Compound & Space group & Case & Method & Remark & Result & observed \\
\hline
PbMnF6 & R-3m & - & LDA+U & - & highest spin moment of any atom 2.872 μ_B & - \\
rhombohedral MoV2TaO6 & R3, #146 & at 5 GPa & WC & doubtful & highest spin moment of any atom 1.608 μ_B & - \\
triclinic FeN4 & P-1, #2 & -2% biaxial strain in the (001) plane & HSE06 & - & highest spin moment of any atom 0.002 μ_B & - \\
hexagonal NdCsS2 & P63/mmc, #194 & -3% biaxial strain in the (0001) plane & PBEsol+SOC & - & highest spin moment of any atom 2.857 μ_B; maximum absolute site-resolved orbital moment m_orb 1.904 μ_B & - \\
tetragonal TbNaO2 & I41/amd, #141 & - & PBEsol & - & highest spin moment of any atom 5.816 μ_B & - \\
FeC2N2S2 & C2/m & +0.75% uniaxial strain along [100] & r²SCAN & not the ground state & highest spin moment of any atom 3.397 μ_B & unstrained FeC2N2S2 (C2/m): ordered moment 4.95 μB (for Fe, 10 K, neutron powder diffraction) \\
NiWO4 & P2/c & +1.5% biaxial strain in the (100) plane & r2SCAN+rVV10 & not the ground state & highest spin moment of any atom 1.697 μ_B & unstrained NiWO4 (P2/c): ordered moment 2.25 μB (single crystal, for Ni, single-crystal neutron diffraction) \\
ilmenite-type NiMnO3 & R-3, #148 & -2% biaxial strain in the (0001) plane & optB88-vdW+U & - & highest spin moment of any atom 2.882 μ_B & unstrained NiMnO3 (R-3): ordered moment 2.2 μB (for Mn, neutron diffraction) \\
VGaF3 & Pm-3m & - & HSE06 & doubtful: the result may have an error that comes from the set-up or the analysis & highest spin moment of any atom 2.422 μ_B & - \\
trigonal MnBaCs2Br6 & P-3m1, #164 & - & B1WC & - & highest spin moment of any atom 4.528 μ_B & - \\
1T-VS2 & - & +1.12% shear strain between [11-20] and [0001] & HSE06+D3(BJ) & - & highest spin moment of any atom 1.138 μ_B; ΔE vs. the undeformed cell 0.205 meV/atom; shear stress 0.354 GPa & - \\
hexagonal Gd2O3 & P-3m1, #164 & - & r²SCAN & - & highest spin moment of any atom 6.906 μ_B & - \\